Simulation summary

zinc-blende BeSe, at 20 GPa by PBEsol+D3(BJ) -> static dielectric constant 7.2
FePt2Ni (space group P4/mmm) by HSE -> density of states within about 0.2 eV of the Fermi level 0.258 states/eV per atom, spin polarisation near the Fermi level -28.19 %, largest spin moment on one atom 3.753 μB
NaCl-type MgSe, -3% biaxial strain in the (001) plane, other dimensions held by GGA-PBEsol -> energy relative to the unstrained cell 22.45 meV/atom, mean in-plane stress, positive in tension -5.904 GPa
Ga4Al3NAs6 (space group R3m) by r2SCAN+D3(BJ) (remark: doubtful: it includes the strain energy of another functional's geometry) -> formation energy -0.42 eV per atom
ordered Hf<sub>1.5</sub>Zr<sub>0.5</sub>S (space group P-3m1, trigonal) by GGA-PBEsol -> theoretical band gap 0.00 eV
Ru-Al compound RuAl (space group Pm, monoclinic) by r²SCAN -> mean distance from the Ru site to its 12 nearest neighbours 2.727 Å
Ga<sub>2</sub>Al<sub>2</sub>N<sub>3</sub>P (space group Cmm2, orthorhombic) by r²SCAN (remark: without LO-TO splitting) -> highest zone-center phonon frequency 609 cm⁻¹
Ta<sub>6</sub>CN<sub>5</sub> (space group P-6m2, hexagonal) by PET-OMat-S (machine-learned potential) -> volume 11.0 Å³ per atom
V-Co compound VCo (space group Pm-3m, cubic) by GGA-PBEsol (remark: without LO-TO splitting) -> highest zone-center phonon frequency 204 cm⁻¹
Hg6S5Te (space group P3m1) by GGA-PBEsol -> formation energy -0.17 eV per atom
SiBiSe<sub>3</sub> (space group P-31m, trigonal) by rVV10 -> formation energy -0.39 eV per atom
Cu<sub>2</sub>GeSSe<sub>2</sub> (space group Cmc2<sub>1</sub>, orthorhombic), +1.2% biaxial strain in the (010) plane by B3LYP -> theoretical smallest direct gap 1.134 eV
Zr-Ru-Fe-Pb compound ZrRuFePb (space group F-43m, cubic) by SevenNet-0 (machine-learned potential) -> longitudinal speed of sound in a polycrystal 4.016 km/s, transverse speed of sound in a polycrystal 1.239 km/s, elastic Debye temperature 163.4 K
HgI2 (space group Cmc21), at 1 GPa by PBEsol+D3(BJ) (remark: doubtful) -> theoretical band gap 1.09 eV [experimental value: HgI2 (β, Cmc21) at ambient pressure: band gap 2.39 eV]
wurtzite BP, +0.75% biaxial strain in the (11-20) plane by WC (remark: without LO-TO splitting) -> highest zone-center phonon frequency 813 cm⁻¹ [experimental value: unstrained BP (zinc blende, F-43m): highest zone-centre phonon 794 cm⁻¹ (300 K, Raman scattering)]
Rh3Ni2 (space group C2/m) by PET-OMat-S (machine-learned potential) -> shear modulus (Hill average) 106.5 GPa, Young's modulus (Hill average) 275.1 GPa, Poisson's ratio (Hill average) 0.292, longitudinal speed of sound in a polycrystal 5.727 km/s, transverse speed of sound in a polycrystal 3.106 km/s, elastic Debye temperature 440.9 K
ordered In<sub>0.5</sub>Al<sub>0.5</sub>Ag<sub>3</sub> (space group P4/mmm, tetragonal) by r²SCAN -> resistivity from phonons at 300 K (in the basal plane) 6.281 μΩ cm, resistivity from phonons at 300 K (along c) 6.541 μΩ cm, electron-phonon coupling constant λ 0.367, electrons' mean free path at 300 K 15.52 nm
CrB-type CaSi by GGA-PBEsol (remark: without LO-TO splitting) -> highest zone-center phonon frequency 382 cm⁻¹ [experimental value: CaSi (Cmcm): highest zone-centre phonon 355.9 cm⁻¹ (film, micro-Raman at room temperature)]
ordered Al<sub>2</sub>Se<sub>1.5</sub>S<sub>1.5</sub> (space group Cm, monoclinic), +0.5% uniaxial strain along [001] by revPBE0 -> theoretical smallest direct gap 3.249 eV
Ag2GeTeO6 (space group R3) by HSE -> formation energy -0.92 eV per atom
ordered Hg<sub>0.5</sub>Zn<sub>0.5</sub>Se (space group P-4m2, tetragonal) by PET-MAD-S 1.6+D3(BJ) (machine-learned potential) -> formation energy -0.54 eV per atom
silver copper aluminum telluride (AgCuAl<sub>2</sub>Te<sub>4</sub>) (space group I-4, tetragonal), +3% biaxial strain in the (100) plane by optB88-vdW -> energy relative to the unstrained cell 8.634 meV/atom, mean in-plane stress, positive in tension 1.511 GPa
ordered MoTe<sub>0.5</sub>Se<sub>1.5</sub> (space group C2/m, monoclinic) by BEEF-vdW -> hole mass (harmonic mean over directions) 1.540 m_e
Rh-In-Sn compound Rh<sub>2</sub>In<sub>2</sub>Sn (space group P-3m1, trigonal) by GGA-PBEsol -> lowest optical phonon at the zone centre (negative if imaginary) 110.1 cm⁻¹